Calculations on ordered CaAuAs0.25P0.75 in Imm2 with vdW-DF3-opt2 yield an energy of formation of -0.91 eV per atom.

With r2SCAN, we obtain for Ag4PtPd4 in I4/mmm (remark: without LO-TO splitting) a top optical phonon of 176 cm⁻¹.

With r2SCAN+SOC, we obtain for Ba3As2P4N8O6 in P-1 a volume of 13.7 Å³ per atom.

With SevenNet-0 (machine-learned potential), we obtain for Al2InNAs2 in Cm (remark: doubtful: it relaxed to a cell whose proportions differ from the given one's by over 8%) a volume of 19.5 Å³ per atom.

Calculations on InZnMg in F-43m (in the unit cell of MgAuIn) with HSE06 yield a density of states within about 0.2 eV of the Fermi level of 0.299 states/eV per atom and a mean Fermi velocity of 12.34 10⁵ m/s.

Calculations on InZrHf in P4/nmm with r2SCAN yield a lowest optical phonon at the zone centre (negative if imaginary) of 72.35 cm⁻¹.

With HSE06, we obtain for ZnBaO2 in P3_121 (under uniaxial strain of -1% in the [1-100] direction) a mean transverse strain of 0.343 %.

With PBEsol, we obtain for Hg3Mg5S5Se3 in P3m1 a shear modulus (Hill average) of 15.82 GPa, a Young's modulus (Hill average) of 43.22 GPa, an elastic constant C11 of 77.67 GPa, an elastic constant C12 of 47.65 GPa and an elastic constant C13 of 38.20 GPa.

Calculations on HfCaSiO5 in C2/c with PBEsol yield a volume of 12.6 Å³ per atom.

With SCAN, we obtain for ordered TiSSe0.5Te0.5 in P3m1 a calculated band gap of 0.00 eV.

With r2SCAN, we obtain for IrY2Si in Amm2 (under uniaxial strain of -1% in the [001] direction) a longest distance from Ir to its first shell of neighbours of 2.466 Å and a mean transverse strain of 0.366 %.

Calculations on RhLiO2 in Fd-3m with HSE06 yield a calculated smallest direct gap of 3.374 eV.

Calculations on SbPSe in Immm with PBEsol yield a calculated band gap of 0.00 eV.

With PET-OMat-S (machine-learned potential), we obtain for PtTi2N in R-3m (in the unit cell of Ti2RhN) (remark: without LO-TO splitting) a top optical phonon of 637 cm⁻¹.

Calculations on CuSr2O2F2 in I4/mmm with r2SCAN (remark: without LO-TO splitting) yield a top optical phonon of 472 cm⁻¹.

With r2SCAN, we obtain for RuPt in Pmma a density of 17.07 g/cm³, a mean distance to the nearest neighbour of 2.693 Å, a lattice constant a of 4.429 Å, a lattice constant b of 2.742 Å, a lattice constant c of 4.746 Å and a mean distance from the Ru site to its 12 nearest neighbours of 2.728 Å.

With PBEsol, we obtain for HfGeO4 in Pmn2_1 a lowest optical phonon at the zone centre (negative if imaginary) of 89.75 cm⁻¹, a mean electronic relative permittivity of 4.804 and a long-wavelength refractive index (mean over directions) of 2.192.

Calculations on FeO2 in P4_2nm (under uniaxial strain of +1.6% in the [100] direction) with WC yield a net moment of 0.00 μB per atom.

With HSE06, we obtain for Ti4AgSiN2 in P-6m2 an elastic constant C33 of 316.0 GPa, an elastic constant C44 of 67.00 GPa, a Poisson's ratio (Hill average) of 0.283, a longitudinal speed of sound in a polycrystal of 7.087 km/s, a transverse speed of sound in a polycrystal of 3.898 km/s and an elastic Debye temperature of 553.5 K.

With PBEsol, we obtain for MgBaTe2 in Pnma a static permittivity of 12.6.

Calculations on fcc Ca in Fm-3m with PBEsol yield a density of states within about 0.2 eV of the Fermi level of 1.245 states/eV per atom, a mean Fermi velocity of 3.532 10⁵ m/s, a Drude plasma energy (mean over directions) of 4.115 eV and a resistivity times mean free path, ρλ (mean over directions) of 11.72 10⁻¹⁶ Ω m².

Calculations on Pt2TaSSe5 in P3m1 (+1.6% (0001) biaxial strain) with TM yield a density of states within about 0.2 eV of the Fermi level of 0.287 states/eV per atom.

With PBEsol, we obtain for BiMgAu in P3m1 an elastic constant C13 of 46.42 GPa, an elastic constant C33 of 44.34 GPa, an elastic constant C44 of 7.08 GPa, a Poisson's ratio (Hill average) of 0.418, a longitudinal speed of sound in a polycrystal of 2.389 km/s and a transverse speed of sound in a polycrystal of 0.894 km/s.

Calculations on MgIn2 in I4/mcm with r2SCAN yield a volume of 24.9 Å³ per atom.

With r2SCAN, we obtain for InS in Pnnm (-3% (010) biaxial strain) a lowest optical phonon at the zone centre (negative if imaginary) of 42.74 cm⁻¹, a mean electronic relative permittivity of 8.369 and a long-wavelength refractive index (mean over directions) of 2.893.

With WC, we obtain for ZB InP a volume of 25.4 Å³ per atom. As measured, InP (F-43m) has a volume of 25.03 Å³/atom (diffraction).

Calculations on Al4Ga2La in Cmmm with TM yield a density of states within about 0.2 eV of the Fermi level of 0.548 states/eV per atom.

Calculations on NbZrSi2O7 in C2 (in the unit cell of ZrVSi2O7) with LDA (remark: doubtful: a missing or small moment may come from starting with too little spin, or none) yield a density of states within about 0.4 eV of the Fermi level of 0.406 states/eV per atom.

With PBEsol, we obtain for ZrAgGa in I4mm a resistivity times mean free path, ρλ (mean over directions) of 15.82 10⁻¹⁶ Ω m², a resistivity times mean free path, ρλ (in the basal plane) of 13.62 10⁻¹⁶ Ω m², a resistivity times mean free path, ρλ (along c) of 23.32 10⁻¹⁶ Ω m², a Poisson's ratio (Hill average) of 0.311, a longitudinal speed of sound in a polycrystal of 4.673 km/s and a transverse speed of sound in a polycrystal of 2.447 km/s.

With r2SCAN+rVV10, we obtain for SnZrBa2O6 in I4/m an energy of formation of -3.14 eV per atom.

Calculations on InGa2N3 in Imm2 (+2% biaxial strain in the (100) plane, other dimensions held) with HSE06 yield a calculated smallest direct gap of 1.592 eV.

Calculations on VLiNaKSe4 in I-4 with PBEsol yield a shear modulus (Hill average) of 5.38 GPa, a Young's modulus (Hill average) of 14.92 GPa, a highest zone-centre vibration of the computed cell of 364.0 cm⁻¹, a Poisson's ratio (Hill average) of 0.387, a longitudinal speed of sound in a polycrystal of 2.932 km/s and a transverse speed of sound in a polycrystal of 1.257 km/s.